Simulation summary

Within DFT (r2SCAN), LaOCl [R3̄m] is found to have a formation energy from the elements of -3.40 eV per atom. Experimentally, LaOCl (P4/nmm) has a formation enthalpy of -3.433 eV/atom (powder, 298 K). CuTh2AsN2 [P63/mmc] was studied in DFT (r2SCAN), where its formation energy from the elements equals -1.56 eV per atom. CaAl [Cmcm] was studied in DFT (r2SCAN), where its formation energy from the elements equals -0.26 eV per atom. Within r2SCAN+rVV10, CaAu₃P₂ [R3̄m] is found to have a formation energy from the elements of -0.49 eV per atom. YC2 [C2/m] was studied in DFT (r2SCAN), where its formation energy from the elements equals -0.38 eV per atom. In experiments on YC2 (I4/mmm), the formation enthalpy is -26 kcal/mol (298.15 K). Within DFT (r2SCAN), LiNiZn2 [Fm-3m] is found to have a formation energy from the elements of -0.23 eV per atom. Within DFT (r2SCAN), LaNiPb [P63/mmc] is found to have a formation energy from the elements of -0.44 eV per atom. Li₄CaSeS₂ [R3̄m] was studied in hybrid DFT (HSE06), where its formation energy from the elements equals -1.64 eV per atom. LuScW₂N₆ [Pc] was studied in r2SCAN+rVV10, where its formation energy from the elements equals -1.20 eV per atom. LiLuPb [P6₃mc] was studied in DFT (r2SCAN), where its formation energy from the elements equals -0.56 eV per atom. Within DFT (r2SCAN), Li5AgSi2 [P-4m2] is found to have a formation energy from the elements of -0.23 eV per atom. Within DFT (PBEsol), Ti₂TcRh [Fm3̄m] is found to have a formation energy from the elements of -0.74 eV per atom. Within DFT (r2SCAN), Ti₂Al₆SiC [R3̄m] is found to have a formation energy from the elements of -0.20 eV per atom. LiSrN [P4₂/mmc] was studied in r2SCAN+rVV10, where its formation energy from the elements equals -0.64 eV per atom. YBiSe [P4/nmm] was studied in rev-vdW-DF2, where its formation energy from the elements equals -1.25 eV per atom. SrZn2N2 [P-3m1] was studied in r2SCAN+rVV10, where its formation energy from the elements equals -0.49 eV per atom. K2PdH3 [Cmcm] was studied in r2SCAN+rVV10, where its formation energy from the elements equals -0.26 eV per atom. Within DFT (r2SCAN), Ga₂GeO₅ [C2/c] is found to have a formation energy from the elements of -1.92 eV per atom. Within DFT (r2SCAN), TlSbTe2 [R-3m] is found to have a formation energy from the elements of -0.25 eV per atom. Within r2SCAN+rVV10, K₂SiO₃ [Cmcm] is found to have a formation energy from the elements of -2.56 eV per atom. When K2SiO3 (orthorhombic) is measured, the formation enthalpy is -1542 kJ/mol. Ba₃Hg₂Sb₄ [C2/m] was studied in r2SCAN+rVV10, where its formation energy from the elements equals -0.90 eV per atom. Within r2SCAN+rVV10, Cs2CaTe2 [Ibam] is found to have a formation energy from the elements of -1.49 eV per atom. Rb₂AgAuBr₆ [C2/m] was studied in r2SCAN+rVV10, where its formation energy from the elements equals -1.01 eV per atom. Within DFT (r2SCAN), BaGaSbO [Pmc2₁] is found to have a formation energy from the elements of -1.66 eV per atom. LaZnGe [P-6m2] was studied in DFT (r2SCAN), where its formation energy from the elements equals -0.79 eV per atom. ScNi₃CuH₄ [Cm] was studied in DFT (r2SCAN), where its formation energy from the elements equals -0.21 eV per atom. Within r2SCAN+rVV10, CaSiBr [P3̄m1] is found to have a formation energy from the elements of -1.32 eV per atom. Within DFT (PBE), YBeSi [P63/mmc] is found to have a formation energy from the elements of -0.67 eV per atom. Within r2SCAN+rVV10, CsNi₂As₂ [I4/mmm] is found to have a formation energy from the elements of -0.46 eV per atom. Within r2SCAN+rVV10, TaBO4 [I41/amd] is found to have a formation energy from the elements of -2.99 eV per atom. LaNiGe [I41md] was studied in DFT (r2SCAN), where its formation energy from the elements equals -0.77 eV per atom. Cs₂TeCl [C2/m] was studied in r2SCAN+rVV10, where its formation energy from the elements equals -1.63 eV per atom.